When TaNb3As2N2 (Pmm2) is calculated with PET-OMat-S (machine-learned potential), the energy of formation is -0.58 eV/atom.
We ran GW (G0W0 from LDA) on cubic Rb2S (at p = 1.5 GPa) and found that its theoretical smallest direct gap is 4.102 eV.
We ran r2SCAN on LiCu3Al4O8 (C2) (remark: doubtful: it includes the strain energy of another functional's geometry) and found that its energy of formation is -2.36 eV/atom.
When NbWSe4 (P-6m2) (+3.6% equibiaxial strain in (0001), other strain components zero) is calculated with GFN1-xTB (tight binding), the density of states within about 0.2 eV of the Fermi level is 0.829 states/eV per atom, the energy relative to the unstrained cell is 22.83 meV/atom and the mean in-plane stress, positive in tension is 5.092 GPa.
We ran PBEsol on MgZn (P63/mmc) (+2% biaxial strain in the (0001) plane, other dimensions held) and found that its density of states within about 0.4 eV of the Fermi level is 0.325 states/eV per atom and its mean in-plane stress, positive in tension is 2.567 GPa.
When HgAlGaS4 (P2) (sheared by +3% between the [010] and [100] axes) is calculated with PBEsol, the theoretical band gap is 1.83 eV.
We ran PBEsol on V3Hf2Ta3C8 (Pm) ((100) biaxial strain, ε = +2%) and found that its density of states within about 0.4 eV of the Fermi level is 0.476 states/eV per atom, its energy relative to the unstrained cell is 17.38 meV/atom and its mean in-plane stress, positive in tension is 12.43 GPa.
When WPbSi2O8 (Pm) is calculated with PBE (remark: doubtful), the mean electron mass is 1.53 m_e.
When LuTaO4 (I-4m2) is calculated with MACE-MPA-0 (machine-learned potential), the bulk modulus is 170 GPa.
When ordered Ta1.5Nb0.5O5 (Pm) is calculated with LDA, the mean electron mass is 0.54 m_e.
When Al4SbPAs2 (Pm) ((001) biaxial strain, ε = -1%) is calculated with PBEsol, the energy relative to the unstrained cell is 2.313 meV/atom and the mean in-plane stress, positive in tension is -1.537 GPa.
We ran PBEsol on K4CuCrS4 (I222) ((001) biaxial strain, ε = +2%) and found that its density of states within about 0.2 eV of the Fermi level is 0.517 states/eV per atom, its spin polarisation near the Fermi level is 100 %, its largest spin moment on one atom is 2.602 μB, its energy relative to the unstrained cell is 2.428 meV/atom and its mean in-plane stress, positive in tension is 0.780 GPa.
We ran PBE on Mn3FeGe4 (R3) (at p = 2 GPa) and found that its net moment is 0.89 μB/atom.
We ran PBE on RuS2 (P63/mmc) and found that its theoretical band gap is 0.00 eV. Experimentally, RuS2 (Pa-3) has a band gap of 1.22 eV (single crystal, optical absorption).
We ran PBE+D3(BJ) on CuSn7O8 (I4mm) and found that its density is 6.229 g/cm³, its mean distance to the nearest neighbour is 2.189 Å, its lattice constant a is 3.834 Å, its lattice constant c is 37.09 Å and its mean distance from the Cu site to its 4 nearest neighbours is 1.982 Å.
We ran MACE-MPA-0 (machine-learned potential) on ScMnCo (Amm2) and found that its lowest optical phonon at the zone centre (negative if imaginary) is 87.90 cm⁻¹.
We ran PBE on Tl2CdGeTe4 (I-42m) (+2% uniaxial strain parallel to [001]) (remark: without LO-TO splitting) and found that its top optical phonon is 205 cm-1.
We ran Stillinger-Weber (force field) on ordered Hg0.5Zn0.5Se (P63mc) (ordered P3m1 structure with 50% unlike-atom pairs) and found that its energy relative to the P3m1 order with 25% unlike pairs is -0.002 meV/atom.
We ran PBEsol on KAlF4 (Cmmm) (remark: doubtful) and found that its hole mass (harmonic mean over directions) is 2.605 m_e.
We ran RPBE on NbN (P63mc) (remark: doubtful: it includes the strain energy of another functional's geometry) and found that its energy of formation is -0.63 eV/atom. Measurements on NbN (hexagonal) find a formation enthalpy of -56.8 kcal/mol.
When In2BN2As (Imm2) is calculated with PBEsol, the volume is 14.7 Å³/atom.
When WMo3S4Se4 (P3m1) (-3% uniaxial strain parallel to [11-20]) is calculated with PET-MAD-S 1.6+D3(BJ) (machine-learned potential), the volume is 18.8 Å³/atom.
When VTaO4 (P-4m2) is calculated with PBE, the volume is 10.2 Å³/atom.
We ran PBE on zinc-blende InAs (-2.4% equibiaxial strain in (001), other strain components zero) and found that its mean distance to the nearest neighbour is 2.638 Å, its shortest distance from As to its first shell of neighbours is 2.638 Å and its longest distance from As to its first shell of neighbours is 2.638 Å.